Pb4SnSe3Te2 (I4mm), -1% biaxial strain in the (001) plane by r2SCAN => calculated lowest direct band-gap energy E_dir 0.582 eV
GaBAs2 (P-4m2) by M05-2X => calculated lowest direct band-gap energy E_dir 3.512 eV
ZnCl2, sheet by HSEsol => calculated lowest direct band-gap energy E_dir 6.206 eV
SrPbMgH6 (P3m1), +3.6% shear strain between [0001] and [1-100] by SCAN0 => calculated lowest direct band-gap energy E_dir 3.865 eV, 50th-percentile optical transition energy 6.214 eV
NiPtO3 (R-3) by TPSS => calculated lowest direct band-gap energy E_dir 1.478 eV
SrInAgSSe2 (Cmcm) by GW (G0W0 from HSE06) => calculated lowest direct band-gap energy E_dir 1.411 eV
monoclinic benzene (C6H6), +3% biaxial strain in the (001) plane by r2SCAN+D3(BJ)-ATM => calculated lowest direct band-gap energy E_dir 4.604 eV
ZrTe5 (Cmcm), -1.5% uniaxial strain along [001] by revPBE0 => calculated lowest direct band-gap energy E_dir 0.539 eV [experiment: unstrained ZrTe5 (orthorhombic Cmcm): band gap 0.01 eV (single crystal, 2 K, magneto-optical transmission)]
PbSnS2 (Amm2), -1% biaxial strain in the (001) plane by HSE06 => calculated lowest direct band-gap energy E_dir 1.293 eV
GeS2 (P4_2/nmc), at 3 GPa by HSE06+D3 => calculated lowest direct band-gap energy E_dir 2.625 eV, hole effective mass (harmonic mean over directions) 1.103 m_e
Lu6WO12 (R-3) by HSE06 => calculated lowest direct band-gap energy E_dir 4.537 eV
Pb2HgSe2Cl2 (C2/m), on the lattice of Pb2HgS2Cl2 by mBEEF => calculated lowest direct band-gap energy E_dir 2.159 eV
In2Ga2SSe3 (Pm), -3.6% biaxial strain in the (001) plane by HSE06+D3 => calculated lowest direct band-gap energy E_dir 2.265 eV, hole effective mass (harmonic mean over directions) 0.426 m_e
C4H8N3O4As (P1), at 1 GPa by HSE06+D3(BJ) => calculated lowest direct band-gap energy E_dir 4.576 eV
ordered Al2Te0.5Se2.5 (C2) by HSE03 => calculated lowest direct band-gap energy E_dir 1.554 eV, 50th-percentile optical transition energy 5.099 eV
LiBGeO4 (I-4), +0.5% biaxial strain in the (110) plane by HSE06@PBE => calculated lowest direct band-gap energy E_dir 6.909 eV
Ba3ZnTaNbO9 (P3m1), on the lattice of Sr3ZnTaNbO9 by HSE06 => calculated lowest direct band-gap energy E_dir 4.944 eV
PtN2 (Pa-3), +1.6% biaxial strain in the (001) plane, other dimensions held by LDA => calculated lowest direct band-gap energy E_dir 1.515 eV
RbLiHgSe2 (I-4m2) by DD-RSH-CAM => calculated lowest direct band-gap energy E_dir 1.879 eV
Cu2CrSe4 (I-42m) by optB88-vdW (remark: doubtful: the gap is so narrow that the bands may be crossed or inverted) => calculated lowest direct band-gap energy E_dir 0.454 eV
ZnSiPBi (Cc) by DSH => calculated lowest direct band-gap energy E_dir 0.896 eV
C28H24N2O4Te4 (P-1) by r2SCAN+rVV10 => calculated lowest direct band-gap energy E_dir 1.068 eV
ordered In0.6Al0.2Ga0.2P0.2As0.8 (C2) by HLE17 => calculated lowest direct band-gap energy E_dir 0.532 eV
CB4Cl6O (R3m) by HSE06+D3 => calculated lowest direct band-gap energy E_dir 5.480 eV, hole effective mass (harmonic mean over directions) 4.351 m_e
WMoO6 (R3m) by MS2 => calculated lowest direct band-gap energy E_dir 2.274 eV
Mg5SnS4Te2 (P3m1), on the lattice of Mg5ZnS4Te2 by WC => calculated lowest direct band-gap energy E_dir 1.466 eV
AgC2N3 (Cmcm), +1% uniaxial strain along [001] by HSE06 => calculated lowest direct band-gap energy E_dir 4.526 eV
PbTiGeO5 (C2/c) by r2SCAN0 => calculated lowest direct band-gap energy E_dir 4.108 eV, 50th-percentile optical transition energy 8.829 eV
Mo2VReTe8 (Imm2), +1% biaxial strain in the (010) plane by GW (G0W0 from r2SCAN) => calculated lowest direct band-gap energy E_dir 1.024 eV
CaS2C2O6H6 (R-3), on the lattice of CaS2C2O6F6 by PBEsol+D3(BJ) => calculated lowest direct band-gap energy E_dir 4.967 eV
CdSn5O6, ultrathin sheet, -1.6% biaxial strain in its plane by r2SCAN => calculated lowest direct band-gap energy E_dir 1.615 eV
ordered FeAl1.5Ga0.5 (C2) by B1WC => calculated lowest direct band-gap energy E_dir 1.410 eV